First-principles data

| compound | symmetry | case | experiment | theory | remark | net magnetic moment [μB/atom] |
|---|---|---|---|---|---|---|
| tetragonal HfMn$_3$NbTi | I4/mmm | - | - | BEEF-vdW | - | 0.18 |
| tetragonal GeMn$_2$SiY(100) slab | I4mm | d$_{slab}$ = 5.8 Å | - | PBEsol | - | 0.83 |
| TaCo2Ni | - | (100) film, about 9 Å thick, with Ir for the outermost Co | - | PBEsol | - | 0.23 |
| FeMn2Pd2Ni3 | P2/m | - | - | r2SCAN | not the ground state | 1.74 |
| tetragonal Al$_3$Mn$_2$Ni | P4/mmm | - | - | optB86b-vdW | - | 0.77 |
| Ti4Cu3Ag3 | Amm2 | - | - | LDA | not the ground state | 0.08 |
| monoclinic HfIn$_2$MnS$_6$Ti | C2 | - | - | r2SCAN | - | 0.45 |
| orthorhombic GdIS | Pmmn | 2D sheet, 2 ML | - | HSEsol | - | 2.33 |
| CrB4 | Pnnm | (001) surface, 7.1 Å film | - | BEEF-vdW | - | 0.11 |
| Y2Cr2CSi2 | C2/m | (100) surface, 4.3 Å film | - | HSE06 | - | 1.23 |
| orthorhombic Ni$_3$V$_2$(100) slab | Cmcm | d$_{slab}$ = 12.6 Å | - | r2SCAN | - | 0.58 |
| tetragonal rubidium tetrachlorochromate(II) (Rb$_2$CrCl$_4$) | I4/mmm | (001) face, d$_{slab}$ = 7.9 Å | - | HSE06 | - | 0.57 |
| orthorhombic Al$_3$Co$_5$Fe$_4$ | Imm2 | - | - | PBEsol | - | 1.17 |
| γ-manganese dioxide(001) slab | C2/m | d$_{slab}$ = 10.5 Å | - | PBEsol | not the ground state | 1.00 |
| tetragonal Fe$_2$GaNi | I4/mmm | - | Fe2GaNi (inverse Heusler, Hg2CuTi type, F-43m): saturation moment per atom = 1.222 μB (SQUID magnetometry) | LDA | - | 1.13 |
| UNiSb2 | P4/nmm | (100) surface, 8.6 Å film | - | PBEsol | - | 0.45 |
| rhombohedral AgCo$_2$Cu(11-20) slab | R3m | d$_{slab}$ = 5.2 Å | - | r²SCAN+rVV10 | - | 0.98 |
| MgFeIr2 | Fm-3m | (110) surface, 8.5 Å film | - | rVV10 | - | 0.87 |
| CrNi4 | I4/m | (001) surface, 5.2 Å film | - | PBEsol | - | 0.30 |
| monoclinic O$_4$RhSr | C2/c | - | - | HSE06 | - | 0.50 |
| tetragonal MgNNi(110) slab | P4/mmm | d$_{slab}$ = 6.6 Å | - | PBEsol | doubtful | 0.04 |
| orthorhombic Al$_3$Co$_2$Cu$_2$Ir | Pmm2 | - | - | MGGAC | - | 0.25 |
| monoclinic Ir$_2$MnTe$_6$(010) slab | C2/m | d$_{slab}$ = 4.0 Å | - | HSEsol | - | 0.35 |
| tetragonal C$_2$FeSc | P4/nmm | - | - | LDA | - | 0.25 |